Simulation summary

Q: What does GGA-PBE give for hafnium titanium silicide (HfTiSi$_4$) (Amm2)?
A: The volume is 15.4 Å3/atom.

Task: estimate the GGA-PBEsol result for hcp zinc (P6$_3$/mmc).
Answer: volume 14.2 Å3/atom
Experimentally, it has a volume of 15.21 Å³/atom (diffraction).

Task: estimate the PBE+D3(BJ) result for Hf1 S2 Ta1 Te2 (P2/m).
Answer: volume 23.4 Å3/atom

Q: What does GFN1-xTB (tight binding) give for indium aluminum arsenide (InAl$_3$As$_4$) (P$\bar{4}$3m)?
A: The volume is 22.6 Å3/atom.